Simulation summary

When BaRu2SiP (space group I4mm, #107) is calculated with HSE, the bulk modulus K is 81 GPa.
We ran r²SCAN on L12-ordered Au3Cu and found that its bulk modulus K is 155 GPa.
When Ba5Bi2OTe (space group P4/mmm, #123) is calculated with r²SCAN, the bulk modulus K is 33 GPa.
We ran SevenNet-l3i5 (machine-learned potential) on RbLiGeF6 (space group P312) and found that its bulk modulus K is 29 GPa.
We ran rigid-ion Morse (force field) on ordered Ba0.5Sr0.5Cr2O4 (space group P-31m, #162) (remark: doubtful: it relaxed to a cell whose proportions differ from the given one's by over 8%) and found that its bulk modulus K is 90 GPa.
When MgLi2SnSe4 (space group I-4, #82) is calculated with PET-MAD-S 1.6 (machine-learned potential), the bulk modulus K is 32 GPa.
When CoPtNi2Cu4 (space group I4mm) is calculated with PET-OMat-S (machine-learned potential), the bulk modulus K is 175 GPa.
When chromium aluminium carbide MAX phase is calculated with r²SCAN, the bulk modulus K is 205 GPa. Experiment gives it a bulk modulus of 138 GPa (polycrystal, ultrasonic speeds of sound).